monoclinic LaTaO4 (lanthanum tantalate) in C2/c by HSE06 hybrid DFT -> electronic permittivity 4.07, lowest optical vibration at Γ 100 cm⁻¹, highest vibration at Γ, with the longitudinal shift 833 cm⁻¹; vs expt.: LaTaO4 (monoclinic P21/c): electronic permittivity 4.63 (ceramic, 300 K, infrared reflectivity fit)